Calculated properties

When vacancy-ordered double perovskite Cs2TeI6(1 1 1) surface (d_slab = 20.1 Å) is calculated with DFT (PBEsol), the electron affinity is 4.41 eV.

When bulk SiO2 (P42/mnm) is measured, the optical gap is 8.75 eV (single crystal, 290 K, optical absorption threshold). We ran HSEsol on the (1 0 0) surface of stishovite (SiO2) (d_slab = 6.3 Å) and found that its calculated E_gap is 6.50 eV.

We ran DFT (PBEsol) on Ba3TaNbO8 (space group R3m) and found that its mass per unit volume is 6.022 g/cm^3, its average nearest-neighbor distance is 2.031 Å, its a-axis length is 6.034 Å, its lattice constant c is 21.35 Å, its mean Nb–neighbor distance (4 nearest neighbors) is 1.848 Å and its mean Ta–neighbor distance (4 nearest neighbors) is 1.856 Å.

We ran DFT (PBE) on VPtNi(0 1 0) surface (space group Imm2) (d_slab = 3.7 Å) and found that its electronic DOS in a window of about ±0.2 eV centered on the Fermi energy is 2.159 states/eV per atom.